DFT results

Crystal & Space group & Case & Functional & Result & experiment \\
\hline
cubic perovskite BaNbO3 & Pm-3m & at 3 GPa & r2SCAN & density of states within about 0.2 eV of the Fermi level 0.247 states/eV per atom & - \\
UNi4Zn & F-43m & +1.6% biaxial strain in the (001) plane & LDA+SOC & volume 12.7 Å³/atom & - \\
C12H11Cl3CoN6 & P-1 & - & SCAN0 & largest spin moment on one atom 2.696 μB & - \\
InN (indium nitride) & - & +2.25% shear strain between [1-100] and [11-20] & PBEsol & energy relative to the unstrained cell 1.292 meV/atom; shear stress 1.196 GPa & - \\
WZr2Mo2C5 & R3m & - & PBEsol & density of states within about 0.2 eV of the Fermi level 0.509 states/eV per atom & - \\
GeSbTe3 & R3m & +4.5% biaxial strain in the (0001) plane, other dimensions held & r2SCAN+rVV10 & density of states within about 0.2 eV of the Fermi level 0.683 states/eV per atom; mean in-plane stress, positive in tension 3.531 GPa & - \\
KNiGaF6 & P312 & spins parallel & WC & magnetic moment 0.22 μB/atom & - \\
Cd6S2Se3Te & Cm & +1.6% biaxial strain in the (001) plane & Stillinger-Weber (force field) & energy relative to the unstrained cell 4.355 meV/atom; mean in-plane stress, positive in tension 1.548 GPa & - \\
HfMoNiGa5 & Pmm2 & - & mBEEF & density of states within about 0.2 eV of the Fermi level 0.502 states/eV per atom & - \\
ordered Mg0.5Cd0.5S0.75Se0.25 & R3m & - & HSE06 & computed smallest direct gap 2.733 eV; hole mass (harmonic mean over directions) 0.531 m_e; median energy of the optical transitions 7.313 eV & - \\
CClN & Pmmn & - & HSE06+D3 & volume 21.5 Å³/atom & volume 21.63 Å³/atom (diffraction) \\
C18H10Br2O2S2 & P21/c & - & r2SCAN+D3(BJ) & volume 11.6 Å³/atom & - \\